First-principles data

CrV3O6 (R3m) / DFT-PBE / formation energy from the elements -1.91 eV atom⁻¹
Zr4AlInN2 (zirconium aluminum indium nitride) (P-6m2) / DFT (r2SCAN) / formation energy from the elements -1.24 eV atom⁻¹
CdSSeSn (R3m) / DFT-PBEsol / formation energy from the elements -0.35 eV atom⁻¹
Cd6SSe5 (P3m1) / DFT-PBEsol / formation energy from the elements -0.58 eV atom⁻¹
Ga3P2Sb (P3m1) / MACE-MPA-0 (machine-learned potential) / formation energy from the elements -0.28 eV atom⁻¹
CN3Ti4 (C2/m) / DFT (LDA) (remark: doubtful: it includes the strain energy of another functional's geometry) / formation energy from the elements -1.88 eV atom⁻¹
PbBi2Te4 (lead bismuth telluride) (I-4m2) / DFT-PBE / formation energy from the elements -0.13 eV atom⁻¹ [measured: PbBi2Te4 (R-3m): formation enthalpy = -150 kJ/mol]
MgZnO2 (magnesium zinc oxide) (I41/amd) / DFT-PBEsol / formation energy from the elements -2.08 eV atom⁻¹
Sr2TiRuO6 (strontium titanium ruthenium oxide) (I4/m) / vdW-DF / formation energy from the elements -2.79 eV atom⁻¹
Au-Cu-In compound Au2CuIn (Pmmm) / PET-OMat-S (machine-learned potential) / formation energy from the elements -0.09 eV atom⁻¹
ZrHfO4 (zirconium hafnium oxide) (C2) / DFT-PBEsol / formation energy from the elements -3.25 eV atom⁻¹
PdCoB2 (palladium cobalt boride) (Pmn21) / MS2 (remark: doubtful: it includes the strain energy of another functional's geometry) / formation energy from the elements -0.12 eV atom⁻¹
K-Zn-Bi compound K4ZnBi2 (C2221) / DFT (r2SCAN) / formation energy from the elements -0.49 eV atom⁻¹
CsSn2PCl6 (P4/mmm) / DFT-PBE / formation energy from the elements -0.66 eV atom⁻¹
Ce-Zr-Ni compound CeZrNi4 (F-43m) / PET-OMat-S (machine-learned potential) / formation energy from the elements -0.35 eV atom⁻¹
beta-N4Si3 (P63/m) / DFT-PBE (remark: doubtful) / formation energy from the elements -1.01 eV atom⁻¹ [measured: formation enthalpy = -828 kJ/mol, or -1.226 eV/atom (powder, 298.15 K, fluorine combustion calorimetry)]